First-principles data

formula & space group & case & functional & remark & result & expt. \\
\hline
modified-fluorite ruthenium dioxide (110) surface & - & slab thickness = 5.1 Å & PBEsol & - & surface energy 2.0 J/m² & - \\
titanium dioxide-B & - & - & MACE-MPA-0 (machine-learned potential) & - & volume 12 Å³ per atom & TiO2 (P42/mnm): volume 10.41 Å³/atom (diffraction) \\
tetragonal IrLaP & I4$_1$md & - & optB88-vdW & - & calculated band gap 0.0 eV & band gap 0 eV (a metal, no gap) \\
InAl2P3 & Pmm2 & neutral P vacancy (site 4 of 4), 24-atom cell, from the pure elements & LAK & doubtful: it includes the strain energy of another functional's geometry & defect formation energy 5.1 eV & - \\
monoclinic ordered Sb$_2$S$_{1.5}$Te$_{1.5}$ & Cm & 2D sheet, 2 ML & PBE+D3(BJ) & - & mean distance to the nearest neighbour 2.803 Å; height between the outermost atoms 16.96 Å; mean spacing of the layers 9.701 Å & - \\
hexagonal PtMg$_2$Si & P6$_3$/mmc & neutral vacancy on the Mg sublattice (V$_\text{Mg}$), 32-site supercell, all Δμ = 0 relative to the elemental phases & PBEsol & doubtful: it includes the strain energy of another functional's geometry & defect formation energy -0.8 eV & - \\
ZnSc$_2$O$_4$ spinel & - & - & PBEsol & - & static permittivity 17 & - \\
rhombohedral BiNaSSe & R3m & - & PET-OMat-S (machine-learned potential) & without LO-TO splitting & top optical phonon 218 cm⁻¹ & - \\
indium phosphide (InP) & - & (110)-oriented surface, slab thickness = 6.3 Å & PBE+D3(BJ) & - & ionization potential 5.3 eV & ionisation energy 5.77 eV (single crystal, (110) face, 1x1 surface) \\
Heusler Ni$_2$MnSb (110) surface & Fm-3m & slab thickness = 8.4 Å & r²SCAN+rVV10 & doubtful: it includes the strain energy of another functional's geometry & surface energy 1.2 J/m² & - \\
orthorhombic PtSnSe$_4$ (110) surface & Imma & slab thickness = 10.9 Å & r2SCAN & - & calculated band gap 0.5 eV & - \\
Ta2Nb3N5 & P-6m2 & neutral Nb vacancy (site 1 of 2), 40-atom cell, from the pure elements & PBEsol & - & defect formation energy 4.0 eV & - \\
Mg3Al2O6 & R3m & neutral Mg vacancy (site 2 of 3), 44-atom cell, from the pure elements & r2SCAN & - & defect formation energy 8.8 eV & - \\
monoclinic Ta$_3$GeSi$_5$ (001) surface & C2 & slab thickness = 19.9 Å & r2SCAN & - & work function 4.3 eV & - \\
monoclinic Ni$_3$Pd$_3$Rb$_4$S$_8$ & C2 & Al-for-Ni substitution (Al$_\text{Ni}$) (site 3 of 3), sublattice concentration 1/6 & PBE & - & substitution energy -0.3 eV & - \\
monoclinic Si$_2$GeN$_4$ & P2$_1$/m & - & PBE & - & mean distance from Si to its 4 nearest neighbours 1.752 Å; mean distance from Ge to its 4 nearest neighbours 1.846 Å & - \\
cubic ordered Ga$_{0.25}$Al$_{0.75}$N & P-43m & C-for-N substitution (C$_\text{N}$), sublattice concentration 1/16 & PBEsol+D3(BJ) & - & net spin moment of the cell 1 μB; largest spin moment on one atom 0.160 μB & - \\
CsCl-type CoSi & Pm-3m & (110) surface, 11.7 Å film & vdW-DF & doubtful: it includes the strain energy of another functional's geometry & surface energy 0.5 J/m² & - \\
orthorhombic PdPtGe$_2$ & Pmc2$_1$ & - & BLYP & - & calculated band gap 0.0 eV & - \\
monoclinic SnGe$_4$SiN$_8$ & C2/m & Ga-for-Ge substitution (Ga$_\text{Ge}$) (4-fold site), sublattice concentration 1/8 & PBEsol & - & lattice constant a 10.17 Å; lattice constant b 5.851 Å; lattice constant c 5.904 Å; mean distance from the doped site to its 4 nearest neighbours 1.959 Å; change in volume per atom 0.622 % & - \\
trigonal Tl$_9$ScYLa & P3m1 & - & LDA & - & density of states within about 0.4 eV of the Fermi level 0.524 states/eV per atom & - \\
trigonal ordered Ga$_{0.25}$Al$_{0.75}$As & P-3m1 & Ge-for-Al substitution (Ge$_\text{Al}$) (site 2 of 2), sublattice concentration 1/12 & PBEsol & - & density of states within about 0.4 eV of the Fermi level 0.316 states/eV per atom & - \\
TiGe2O6 & C2 & - & MACE-MPA-0 (machine-learned potential) & doubtful: the cell and its end members may not have kept one structure & energy of mixing from TiO2 and GeO2 in the P3221 structure -8.201 meV/atom & - \\
orthorhombic AlGa$_2$AsSb$_2$ & Imm2 & - & r2SCAN & - & volume 27 Å³ per atom & - \\
tetragonal CdPtSb$_3$ & I4mm & - & LDA (VWN) & - & density of states within about 0.2 eV of the Fermi level 0.509 states/eV per atom & - \\
GeSb2Se2Te2 & R3m & - & HSEsol & - & calculated band gap 0.7 eV & - \\
tetragonal Ru$_2$LaP$_2$ & I4/mmm & neutral Ru on the La site (Ru$_\text{La}$), 25-site supercell & PBE & - & density of states within about 0.4 eV of the Fermi level 0.442 states/eV per atom & - \\
Ge7Si & C2/m & Sb substituting for Ge (site 3 of 5), 7.14% Sb & PBEsol & - & lattice constant a 11.31 Å; lattice constant b 8.036 Å; lattice constant c 8.244 Å; mean distance from the doped site to its 4 nearest neighbours 2.655 Å; change in volume per atom 3.861 % & - \\
trigonal Te & P3121 & neutral H interstitial, 27-atom cell & PBE+D3(BJ) & - & largest shift of a host atom 0.444 Å & - \\
orthorhombic ordered Sn$_{0.0625}$Si$_{0.3125}$Ge$_{0.625}$ & Imm2 & - & GFN1-xTB (tight binding) & - & energy of mixing from Sn3Ge5 and Si3Ge5 in the Amm2 structure 8.644 meV/atom & - \\
orthorhombic ordered Sn$_{0.5}$Si$_{0.5}$O$_2$ & Pmn2$_1$ & - & r2SCAN & doubtful: it includes the strain energy of another functional's geometry & energy of formation -2.3 eV per atom & - \\
tetragonal Cu$_2$Ni & I4/mmm & neutral Ni on the Cu site (Ni$_\text{Cu}$), 27-atom cell, Cu-rich growth conditions & SevenNet-l3i5 (machine-learned potential) & - & defect formation energy 0.2 eV & - \\